First-principles data

r²SCAN gives cubic spinel cadmium chromite (ferromagnetic (001) sheets with alternating magnetization) a density of 5.798 g/cm³ and a mean distance to the nearest neighbour of 2.029 Å. Experiment gives CdCr2O4 (cubic, Fd-3m) a density of 5.79 g/cm³ (290 K). PBEsol gives Al5As4Sb in Cm a density of 3.835 g/cm³, a mean distance to the nearest neighbour of 2.479 Å, a lattice constant a of 13.54 Å, a lattice constant b of 4.087 Å, a lattice constant c of 10.01 Å and a β of the conventional cell of 119.5 °. PBEsol gives Ge3Sn in Fm-3m a density of 6.876 g/cm³, a mean distance to the nearest neighbour of 2.978 Å, a lattice constant a of 6.876 Å and a mean distance from the Ge site to its 8 nearest neighbours of 2.978 Å. PBE gives Ti2YAl3O9 in Cmmm a density of 4.537 g/cm³, a mean distance to the nearest neighbour of 1.895 Å, a lattice constant a of 5.190 Å, a lattice constant b of 15.79 Å, a lattice constant c of 3.659 Å and a mean distance from the Ti site to its 12 nearest neighbours of 2.596 Å. PBE predicts that PtAu2NiSi4 in Pm has a density of 9.537 g/cm³, a mean distance to the nearest neighbour of 2.360 Å, a lattice constant a of 5.249 Å, a lattice constant b of 3.736 Å, a lattice constant c of 6.749 Å and a β of the conventional cell of 90.93 °. r²SCAN gives Al5YN6 in P4/mmm a density of 4.418 g/cm³, a mean distance to the nearest neighbour of 1.968 Å, a lattice constant a of 3.056 Å, a lattice constant c of 12.39 Å and a mean distance from the Y site to its 6 nearest neighbours of 2.223 Å. r²SCAN gives NbAl3 (niobium trialuminide) in Cmmm a density of 4.449 g/cm³, a mean distance to the nearest neighbour of 2.727 Å, a lattice constant a of 5.453 Å, a lattice constant b of 8.330 Å, a lattice constant c of 2.857 Å and a mean distance from the Nb site to its 12 nearest neighbours of 2.844 Å. When NbAl3 (DO22, I4/mmm) is measured, the density is 4.5 g/cm³ (approximate). r²SCAN+rVV10 predicts that Sn5MgSe6 in P4mm has a density of 5.454 g/cm³, a mean distance to the nearest neighbour of 2.779 Å, a lattice constant a of 5.124 Å, a lattice constant c of 12.66 Å and a mean distance from the Se site to its 4 nearest neighbours of 2.812 Å. r²SCAN predicts that Cd2SeTe in R3m has a density of 5.595 g/cm³, a mean distance to the nearest neighbour of 2.705 Å, a lattice constant a of 4.490 Å, a lattice constant c of 22.00 Å and a shortest distance from Cd to another atom of 2.655 Å. PBEsol predicts that ZrSi2N4 in P21/m has a density of 3.899 g/cm³, a mean distance to the nearest neighbour of 1.783 Å, a lattice constant a of 7.914 Å, a lattice constant b of 3.052 Å, a lattice constant c of 7.928 Å and a β of the conventional cell of 115.2 °. PBEsol predicts that tetragonal lanthanum oxyfluoride has a density of 6.137 g/cm³, a mean distance to the nearest neighbour of 2.449 Å, a lattice constant a of 4.037 Å, a lattice constant c of 5.773 Å and a shortest distance from La to another atom of 2.373 Å. Measurements on it find a = 4.091, c = 5.852 Å (diffraction). Measurements on LaOF (CaF2 type, Fm-3m) find a density of 6 g/cm³ (X-ray density from lattice constants, X-ray diffraction). LDA gives fluorite-type CoSi2 in Fm-3m (-0.8% biaxial strain in the (110) plane) a density of 5.224 g/cm³, a mean distance to the nearest neighbour of 2.277 Å, a shortest distance from Co to its first shell of neighbours of 2.277 Å, a longest distance from Co to its first shell of neighbours of 2.287 Å and a strain normal to the (110) plane of 0.672 %. In experiments on unstrained CoSi2 (cubic, Fm-3m), the density is 4.9 g/cm³ (298 K). PBEsol predicts that zinc-blende ZnS in F-43m (+0.8% biaxial strain in the (001) plane) has a density of 4.180 g/cm³, a mean distance to the nearest neighbour of 2.325 Å, a shortest distance from S to its first shell of neighbours of 2.325 Å, a longest distance from S to its first shell of neighbours of 2.325 Å and a strain normal to the (001) plane of -0.974 %. In experiments on unstrained ZnS (β (cubic), F-43m), the density is 4.1 g/cm³ (theoretical density). PBE+D3(BJ) gives HfSTe in P-6m2 a density of 7.626 g/cm³, a mean distance to the nearest neighbour of 2.726 Å, a lattice constant a of 3.616 Å, a lattice constant c of 13.01 Å and a mean distance from the Hf site to its 6 nearest neighbours of 2.726 Å. PBEsol gives GaB4N3As2 in R3m a density of 5.017 g/cm³, a mean distance to the nearest neighbour of 1.686 Å, a lattice constant a of 3.049 Å, a lattice constant c of 37.59 Å and a mean distance from the As site to its first shell of neighbours of 1.969 Å. PBE gives K2TaSbO6 in Fm-3m (at 9 GPa) a density of 6.386 g/cm³, a mean distance to the nearest neighbour of 2.141 Å and a mean distance from the K site to its 3 nearest neighbours of 2.799 Å. PBEsol gives VNbO4 in I-4m2 a density of 4.811 g/cm³, a mean distance to the nearest neighbour of 1.969 Å, a lattice constant a of 3.856 Å, a lattice constant c of 9.647 Å and a mean distance from the V site to its 6 nearest neighbours of 1.988 Å. PBEsol gives SrSnO3 (strontium stannate) in R-3 a density of 5.748 g/cm³, a mean distance to the nearest neighbour of 2.145 Å, a lattice constant a of 5.620 Å, a lattice constant c of 16.12 Å and a mean distance from the Sr site to its 6 nearest neighbours of 2.520 Å. When SrSnO3 (perovskite, Pnma) is measured, the density is 6.434 g/cm³ (from unit-cell volume). r²SCAN predicts that GaInO3 in R-3 has a density of 6.895 g/cm³, a mean distance to the nearest neighbour of 1.989 Å, a lattice constant a of 5.238 Å, a lattice constant c of 14.14 Å and a mean distance from the Ga site to its 6 nearest neighbours of 2.013 Å. r²SCAN gives Cs4Si3S3 in Fmm2 a density of 3.301 g/cm³, a mean distance to the nearest neighbour of 2.761 Å, a lattice constant a of 8.566 Å, a lattice constant b of 10.57 Å, a lattice constant c of 15.83 Å and a mean distance from the S site to its first shell of neighbours of 2.270 Å. PBE gives AuSnTeSe in R3m a density of 8.494 g/cm³, a mean distance to the nearest neighbour of 2.888 Å, a lattice constant a of 4.209 Å, a lattice constant c of 19.96 Å and a mean distance from the Au site to its 6 nearest neighbours of 2.876 Å. PBEsol predicts that Sr3Nb2O8 in R-3m has a density of 4.781 g/cm³, a mean distance to the nearest neighbour of 1.980 Å, a lattice constant a of 5.896 Å, a lattice constant c of 19.96 Å and a mean distance from the Nb site to its 4 nearest neighbours of 1.844 Å. PBEsol gives WAl2 in I4/mmm a density of 8.686 g/cm³, a mean distance to the nearest neighbour of 2.681 Å, a lattice constant a of 3.220 Å, a lattice constant c of 8.768 Å and a mean distance from the W site to its 14 nearest neighbours of 2.876 Å. PBEsol predicts that TlAgI2 in P4/mmm has a density of 7.776 g/cm³, a mean distance to the nearest neighbour of 3.348 Å, a lattice constant a of 3.874 Å, a lattice constant c of 8.053 Å and a mean distance from the Ag site to its 8 nearest neighbours of 3.293 Å.